Computed values

| crystal | space group | system | theory | remark | result | expt. |
|---|---|---|---|---|---|---|
| BaPb2Te3 | No. 164 | under biaxial strain of +1% in the (0001) plane, other dimensions fixed | evGW0@PBEsol | - | strong-absorption onset (α = 10 μm⁻¹) 2.270 eV; R at 589 nm 40.89 %; real refractive index (589 nm) 4.543; extinction coefficient at 589 nm 0.132; real refractive index (193 nm) 1.000; extinction coefficient at 193 nm 1.136 | - |
| HfTeSe4 | No. 12 | - | RPA@r²SCAN | - | heat of formation -0.7 eV per atom | - |
| AlGa3Sb2As2 | No. 160 | - | MACE-MPA-0 (machine-learned potential) | - | heat of formation -0.2 eV per atom | - |
| P | No. 166 | - | rVV10 | - | hole effective mass m_h* harmonically averaged over directions 1.417 m₀ | P (black phosphorus, orthorhombic, Cmce): hole mass 0.238 m_e (single crystal, cyclotron mass in the a-c plane, field along b) |
| SrAuGe2 | No. 63 | -1% (001) biaxial strain | GGA-PBEsol | - | near-Fermi-level density of states (DOS, window half-width ≈ 0.2 eV) 0.379 states/eV per atom; strain energy per atom 0.856 meV/atom; average of the two in-plane principal stresses (tension taken as positive) -0.627 GPa | - |
| MgC2 | No. 136 | +0.8% (001) biaxial strain | HSE | - | ε_⊥ (normal to the (001) plane) -0.555 % | - |
| Al2Se3 | No. 33 | - | r²SCAN | - | atomic volume 22 Å³ per atom | Al2Se3 (Cc): volume 24.63 Å³/atom (diffraction) |
| Cs3InF6 | No. 139 | - | r²SCAN | - | heat of formation -2.9 eV per atom | - |
| MgSnO3 | No. 127 | - | GGA-PBEsol | - | atomic volume 12 Å³ per atom | - |
| TiWAl6 | No. 12 | +1% axial strain in the [100] direction | WC | - | calculated energy band gap 0.0 eV | - |
| IrSnS4 | No. 10 | - | r²SCAN+D3(BJ) | - | unit cell dimension a 5.033 Å; b 3.619 Å; unit-cell parameter c 6.332 Å; calculated density 6.322 g/cc; mean distance to the closest neighbouring atom 2.398 Å; conventional unit-cell parameter β 90.38 deg | - |
| Al5PtPd2 | No. 139 | - | PET-OMat-S (machine-learned potential) | without LO-TO splitting | highest optical phonon frequency at Γ 346 cm⁻¹ | - |
| Ni5Mn2Sb | No. 139 | - | HSE | - | near-Fermi-level density of states (DOS, window half-width ≈ 0.2 eV) 0.323 states/eV per atom; highest spin moment of any atom 4.102 μ_B | - |
| TaAs2 | C2/m | -2% biaxial strain in the (001) plane | GGA-PBEsol | - | atomic volume 17 Å³ per atom | - |
| Ta2SC | No. 194 | - | r²SCAN | - | calculated energy band gap 0.0 eV | - |
| Rb3KZn2Pb2 | No. 6 | under biaxial strain of -2.25% in the (001) plane, other dimensions fixed | WC | doubtful: the gap is so narrow that the bands may be inverted | hole effective mass m_h* harmonically averaged over directions 1.023 m₀ | - |
| Au8Ag | No. 139 | - | HSE | - | heat of formation 0.0 eV per atom | - |
| In2MnZnF6 | No. 225 | -3% axial strain in the [110] direction | HSEsol | - | total magnetic moment per atom 0.5 μB/atom | - |
| CrTaF6 | P4/mmm | P4/mmm order with 67% unlike pairs | r²SCAN | - | total magnetic moment per atom 0.4 μB/atom | - |
| CrCo2Te4 | C2/m | - | GGA-PBEsol | - | near-Fermi-level density of states (DOS, window half-width ≈ 0.2 eV) 0.752 states/eV per atom; spin polarisation near the Fermi level -2.95 %; highest spin moment of any atom 2.658 μ_B | - |
| BaBe2CdB2O6F2 | No. 147 | at the lattice parameters of BaBe2ZnB2O6F2 | HSE06+BSE | - | lowest direct exciton binding energy 1.187 eV; index of refraction at 589 nm (excitons included) 1.746 | - |
| Pt7Pb | No. 225 | - | MS-B86bl | - | calculated energy band gap 0.0 eV | - |
| NdAlSi2 | No. 164 | - | HISS | - | total magnetic moment per atom 0.8 μB/atom | - |
| TiRh | No. 51 | - | r²SCAN+SOC | - | near-Fermi-level density of states (DOS, window half-width ≈ 0.4 eV) 0.920 states/eV per atom | - |
| W2Pt2AgAu | No. 74 | - | EAM (force field) | - | atomic volume 16 Å³ per atom | - |
| Hf3Sc3Rh4In6 | No. 38 | - | r²SCAN | - | atomic volume 20 Å³ per atom | - |
| La4ScSbSe2 | P2/m | on the lattice of La4BiSbSe2 | HSE | - | calculated energy band gap 0.0 eV | - |
| MgIrRhAl | No. 216 | +3% (001) biaxial strain | GGA-PBEsol | - | near-Fermi-level density of states (DOS, window half-width ≈ 0.2 eV) 0.289 states/eV per atom; average Fermi velocity 8.552 10⁵ m/s; strain energy per atom 25.11 meV/atom; average of the two in-plane principal stresses (tension taken as positive) 9.480 GPa | - |
| MgRePd6 | No. 107 | - | PET-OMat-S (machine-learned potential) | - | Hill shear modulus 66.38 GPa; E_VRH 174.6 GPa; elastic stiffness coefficient c11 220.3 GPa; elastic stiffness coefficient c12 127.1 GPa; elastic stiffness coefficient c13 128.5 GPa; elastic stiffness coefficient c33 205.9 GPa | - |
| IrCo4Al5 | No. 123 | - | r²SCAN | - | elastic stiffness coefficient c33 365.4 GPa; elastic stiffness coefficient c44 155.5 GPa; Poisson's ratio (Voigt–Reuss–Hill average) 0.234; polycrystalline longitudinal sound velocity 6.976 km/s; transverse sound velocity v_t of the polycrystalline aggregate 4.109 km/s; Debye characteristic temperature from elastic data 596.6 K | - |
| Cu2CdSiTe4 | No. 40 | - | PBEsol+D3(BJ) | - | atomic volume 26 Å³ per atom | - |
| C10H6Cl2N2S2 | No. 2 | pressurized to 1 GPa | rVV10 | without LO-TO splitting | highest optical phonon frequency at Γ 3146 cm⁻¹ | - |